With PET-OMAD-S (machine-learned potential), we obtain for CSi<sub>3</sub> [Pmmn, No. 59] (remark: without LO-TO splitting) a highest-frequency Γ mode without LO–TO splitting of 788 1/cm.

Calculations on ZnHgMg<sub>2</sub>Se<sub>4</sub> [R3m, No. 160] with HSE06 yield a calculated minimum vertical band gap of 1.470 eV.

Calculations on Ru<sub>2</sub>MoSi [P4/mmm, No. 123] with PET-OMAD-S (machine-learned potential) yield a K<sub>0</sub> of 274 GPa.

With PET-MAD-S 1.6 (machine-learned potential), we obtain for KAsF<sub>4</sub> [C2, No. 5] a K<sub>0</sub> of 20 GPa.

With PBEsol, we obtain for PbZnAg<sub>2</sub>Te<sub>4</sub> [I-42m, No. 121] (at 4 GPa) an average DOS within approximately ±0.2 eV of the Fermi level of 0.294 states/eV per atom.

With optB88-vdW, we obtain for MgNbTi<sub>2</sub> [P4/mmm, No. 123] (remark: doubtful: it includes the strain energy of another functional's geometry) a formation energy from the elements of 0.07 eV per atom.

Calculations on GaInNSb [Pmn2<sub>1</sub>, No. 31] with PET-OMat-S (machine-learned potential) yield a formation energy from the elements of 0.07 eV per atom.

With HSE06, we obtain for In<sub>2</sub>BaO<sub>2</sub> [I4<sub>1</sub>/amd, No. 141] (lattice fixed to that of BaAu<sub>2</sub>O<sub>2</sub>) a calculated band gap E<sub>g</sub> of 0.00 eV.

With PET-OMat-S+D3(BJ) (machine-learned potential), we obtain for InSe [C2/m, No. 12] a highest Γ-point phonon frequency of the simulation cell of 225.7 1/cm.

Calculations on yavapaiite-type SrGeP<sub>2</sub>O<sub>8</sub> [C2/m, No. 12] (under uniaxial strain of -0.5% in the [010] direction) with r2SCAN yield an atomic volume of 12.2 A^3/atom. In experiments on unstrained SrGeP2O8 (C2/c), the volume is 12.17 Å³/atom (293 K, diffraction).

Calculations on Au<sub>2</sub>IrIn<sub>3</sub> [P4/mmm, No. 123] (lattice fixed to that of Mg<sub>3</sub>IrAu<sub>2</sub>) with rMS-RPBEl yield an average DOS within approximately ±0.2 eV of the Fermi level of 0.399 states/eV per atom.

Calculations on Pb2Zn3CdO6 [C2] with HISS+SOC yield a conduction-band effective mass of 0.48 m_e.

Calculations on SrAgSCl [P4/nmm] (+2.4% uniaxial strain along [001], other dimensions held) with AK13 yield an average high-frequency dielectric constant of 4.336 and a polarization-averaged long-wavelength refractive index of 2.082.

With r2SCAN+rVV10, we obtain for Sn<sub>3</sub>NO<sub>4</sub>F<sub>3</sub> [R3, No. 146] a harmonic average of the effective mass of holes over crystal directions of 5.146 m_e.

Calculations on CdK<sub>2</sub>SiS<sub>4</sub> [C2, No. 5] with PET-OMAD-S+D3(BJ) (machine-learned potential) yield an atomic volume of 24.0 A^3/atom.

Calculations on hcp Ti ((10-10)-plane biaxial strain: +2.4%) with r2SCAN yield a c-axis length of 4.745 Å, a ρ<sub>calc</sub> of 4.468 g/cc, an average distance from each atom to its closest neighbor of 2.910 Å, a distance from titanium to the closest atom in its first coordination shell of 2.910 Å, a first-shell Ti bond distance (max.) of 3.007 Å and a strain component in the direction normal to (10-10) of -1.925 %. When unstrained Ti (P63/mmc) is measured, a = 2.95, c = 4.72 Å. When unstrained Ti (hex, P63/mmc) is measured, the density is 4.51 g/cm³.